## Cu2ZnTiSe4 (I-42m)
DFT-PBEsol results
volume: 21.5 Å³ per atom

## CaPd4O8 (R-3m), -1.5% biaxial strain in the (0001) plane
BEEF-vdW results
volume: 14.5 Å³ per atom

## Ga4PAsSb2 (Amm2)
DFT-PBEsol results
volume: 24.8 Å³ per atom

## Al6PAs5 (R3)
DFT-HSE06 results
volume: 22.4 Å³ per atom

## BaCu2O2 (I41/amd), +3% biaxial strain in the (110) plane
DFT-HSE06 results
volume: 17.0 Å³ per atom
experimental value: unstrained BaCu2O2 (I41/amd): volume = 16.48 Å³/atom (diffraction)

## Rb2NaTa3S9 (rubidium sodium tantalum sulfide) (P-3m1)
SevenNet-0 (machine-learned potential) results
volume: 22.7 Å³ per atom

## Ni5Au intermetallic (P4/mmm)
DFT (LDA) results
volume: 11.2 Å³ per atom

## NbRb3Se3Te (R3m)
DFT-HSE06 results
volume: 38.5 Å³ per atom

## La4Sn3 intermetallic (R-3)
DFT-HSE06 results
volume: 33.9 Å³ per atom

## HfNi6Ge6 (hafnium nickel germanide) (P6/mmm), (0001)-plane biaxial strain: +0.75%
DFT-HSE06 results
volume: 13.3 Å³ per atom

## ScGe3O6H3 (R3m)
DFT-r2SCAN results
volume: 14.1 Å³ per atom

## Mn2Ni3 intermetallic (R-3m), (10-10)-plane biaxial strain: -3.6%
PET-OMat-S (machine-learned potential) results
volume: 10.3 Å³ per atom